cubic Laves phase TiCr<sub>2</sub>; MACE-MPA-0 (machine-learned potential); mean atomic volume 13.5 Å^3/atom; vs experiment: TiCr2 (P63/mmc): volume 14.05 Å³/atom (diffraction)
SrAuBi (F-43m); r2SCAN meta-GGA; mean atomic volume 30.3 Å^3/atom; vs experiment: SrAuBi (P63/mmc): volume 28.80 Å³/atom (diffraction)
NbNiIrPt (Pmmm); HSE06 hybrid DFT; mean atomic volume 14.1 Å^3/atom
Sc<sub>2</sub>Zn<sub>2</sub>AsSbO<sub>2</sub> (P4mm); DFT (PBEsol); mean atomic volume 16.2 Å^3/atom
Ta<sub>4</sub>W<sub>3</sub>Al (Pmmm); optB86b-vdW; mean atomic volume 16.8 Å^3/atom
K<sub>3</sub>ZnF<sub>6</sub> (P-1), -3% (001) biaxial strain; r²SCAN+D3(BJ); mean atomic volume 15.7 Å^3/atom
Zr<sub>3</sub>S<sub>5</sub>Se (R3); r²SCAN+D3(BJ); mean atomic volume 23.3 Å^3/atom
Ti3Pd5 (P4/mmm); HSE06 hybrid DFT; mean atomic volume 15.3 Å^3/atom